Computed values

1. orthorhombic Mo2NiPt (space group Pmm2), at 2 GPa: HSE06 V/N 13.8 A^3/atom
2. L12 LaSn3 (space group Pm-3m): LDA (VWN) (remark: doubtful) average DOS within approximately ±0.2 eV of the Fermi level 0.603 states/eV per atom
3. orthorhombic CoNiZnO4 (space group Imma), at 10 GPa: BEEF-vdW average DOS within approximately ±0.4 eV of the Fermi level 0.297 states/eV per atom, near-E_F spin polarization 82.62 %, highest spin magnetic moment among all atomic sites 0.809 μ_B
4. orthorhombic YBO2Se (space group Cmc21): HSE06 theoretical energy gap 3.35 eV [lab value: band gap = 3.45 eV (optical)]
5. Bi2WO6 (space group C2/m), -1.5% uniaxial strain along [010]: r2SCAN distance from tungsten to the furthest atom in its first coordination sphere 2.202 Å, mean transverse normal strain 0.583 %
6. tetragonal Cu2AgSb (space group P4/mmm): HSE06 (remark: doubtful) mean carrier speed at the Fermi energy 11.52 10⁵ m/s
7. tetragonal Ga2TeSe4 (space group I4/m), +1% uniaxial strain along [001]: PBEsol m_e* 0.19 mₑ
8. ScZrTaO6 (space group P42nm), at 15 GPa: r2SCAN unit-cell edge length a 4.691 Å, unit-cell edge length c 9.413 Å, theoretical density 6.625 g/cm³, average nearest-neighbor distance 1.983 Å, minimum distance from Zr to its nearest neighbors 2.041 Å, distance from zirconium to the furthest atom in its first coordination sphere 2.081 Å
9. orthorhombic Sr2TaNbO7 (space group Amm2): SCAN+rVV10 theoretical energy gap 3.04 eV
10. orthorhombic ordered Mg0.25Hg0.75Se0.5Te0.5 (space group Cmm2): r2SCAN unit-cell edge length a 8.974 Å, unit cell dimension b 8.982 Å, unit-cell edge length c 6.311 Å, theoretical density 6.785 g/cm³, average nearest-neighbor distance 2.685 Å
11. monoclinic La4GeAsTe2 (space group P2/m): PBEsol minimum optical phonon frequency ω_min at the Γ point (imaginary modes negative) 65.11 1/cm
12. Pb2HgSeTe2 (space group I4/mmm): HSE06 formation enthalpy -0.32 eV/atom